First-principles data

formula, space group, system, theory, volume per atom [A^3/atom], experiment
rock salt LaTe, #225, -, PBEsol, 32.6, volume 33.22 Å³/atom (diffraction)
InAl5N6, P3m1, at 5 GPa, SCAN, 10.9, -
ceria (CeO₂), #225, -, SevenNet-l3i5 (machine-learned potential), 13.6, "volume 13.19 Å³/atom (295 K, diffraction)"
BiNbO₄, #65, at 8 GPa, PBEsol+SOC, 13.4, BiNbO4 (P-1) at ambient pressure: volume 13.55 Å³/atom (diffraction)
Li2Ga2SSe3, P3m1, -, PBE+D3(BJ), 19.9, -
AuIn₄, #68, +1% biaxial strain parallel to (010), r2SCAN, 25.1, -
CsTe₂Se₆, #166, -, PBEsol, 34.3, -
ZrReS3Te, P3m1, +2.4% biaxial strain in the (0001) plane, PBE+D3(BJ), 21.5, -
BiNbTe₄, #74, -0.5% biaxial strain parallel to (010), PBEsol, 32.4, -
ordered Cd₀.₂Zn₀.₈S, #156, -2% biaxial strain parallel to (0001), PBEsol, 19.7, -
MgCd₂SeTe₂, #156, -, PBEsol, 31.6, -
La₂AuAgAl₆, #99, -, PET-OMAD-S (machine-learned potential), 20.4, -
Ba₃Si₂, #96, -, PBEsol, 32.4, -
rutile CuF₂, #136, -, PET-OMat-S (machine-learned potential), 11.6, CuF2 (P21/c): volume 11.45 Å³/atom (diffraction)
In4PAs2Sb, Cm, -, PET-MAD-S 1.6+D3(BJ) (machine-learned potential), 28.8, -
HfZr₂Si₃C₆, #157, -, MACE-MPA-0 (machine-learned potential), 13.3, -
ordered Si₀.₅Ge₀.₂₅Sn₀.₂₅, #156, -1.6% uniaxial strain parallel to [112̄0], PET-MAD-S 1.6 (machine-learned potential), 24.1, -
Sb₂B₃N₅, #160, at 10 GPa, PBEsol, 9.0, -
CoNi₂Si₆, #164, -, PBE, 13.1, -
Al3PAs2, Imm2, -, GFN1-xTB (tight binding), 21.5, -
hexagonal NbB₂, -, -, PBE, 9.3, -
Sn₂ZnO₃, #129, -, r²SCAN+D3(BJ), 16.8, -
tetradymite-type Sb₂SeTe₂, #166, -, PET-OMAD-S+D3(BJ) (machine-learned potential), 28.0, "volume 30.32 Å³/atom (302 K, diffraction)"
clinopyroxene MgGeO₃, #15, +3% uniaxial strain parallel to [001], SevenNet-l3i5+D3(BJ) (machine-learned potential), 11.2, "unstrained MgGeO3 (C2/c): volume 10.88 Å³/atom (293 K, diffraction)"